Calculated properties

CuInSn₂ (P6̄m2, no. 187) | GGA-PBE (remark: without LO-TO splitting) | highest phonon wavenumber at q = 0 (without LO–TO splitting): 153 cm⁻¹
In₂Ni₃Pd₃Sb₂ (Pmm2, no. 25) | PET-OMat-S (machine-learned potential) | compression modulus: 115 GPa
1T-HfSe2 (P-3m1) | GW (G0W0 from PBE) | calculated VBM–CBM gap: 0.94 eV; vs lab value: band gap 1.13 eV (1T octahedral layered)
2H-Se₂W (P6₃/mmc, no. 194), at a pressure of 2 GPa | r2SCAN+D3(BJ) | atomic volume: 19.7 A^3/atom; vs lab value: Se2W (P63/mmc) at ambient pressure: volume 20.26 Å³/atom (diffraction)
AgIn (C2/m), +3% biaxial strain in the (001) plane | r²SCAN | maximum first-shell bond length around indium: 3.195 Å | (001) out-of-plane strain: -2.741 %
InN₄SbSr₂ (C2/m, no. 12), +1.5% equibiaxial strain in (001) | GGA-PBE | atomic volume: 15.2 A^3/atom
Mg₃SSe₂ (P6̄m2, no. 187) | GGA-PBE | calculated lowest direct band-gap energy E_dir: 1.824 eV
NiSi (P4/mmm, no. 123) | rSCAN | calculated VBM–CBM gap: 0.00 eV; vs lab value: NiSi (Pnma): band gap 0 eV (a metal, no gap)
AlB2-type TaB2 (P6/mmm) | r2SCAN+rVV10 | compression modulus: 319 GPa; vs lab value: bulk modulus 336.3 GPa (AlB2-type hexagonal, powder, equation of state from high-pressure X-ray diffraction)
Sr3MgFe2O6 (P4/mmm) | DFT-LDA | atomic volume: 12.5 A^3/atom
MgAu3 (Pm-3m) | r²SCAN | ρ_calc: 14.75 g/cm³ | mean nearest-neighbor separation: 2.904 Å | unit cell dimension a: 4.107 Å | ⟨dNN⟩ (Au site, 12-fold coordination): 2.904 Å
chalcopyrite ZnGeAs2 (I-42d) | GGA-PBE (remark: without LO-TO splitting) | highest phonon wavenumber at q = 0 (without LO–TO splitting): 256 cm⁻¹; vs lab value: highest zone-centre phonon 276 cm⁻¹ (room-temperature micro-Raman)